First-principles data

We ran PET-OMAD-S (machine-learned potential) on monoclinic BaBiO3 in C2/m (-1% uniaxial strain along [010]) and found that its atomic volume is 16.3 Å^3/atom. In experiments on unstrained BaBiO3 (C2/m), the volume is 16.35 Å³/atom (diffraction).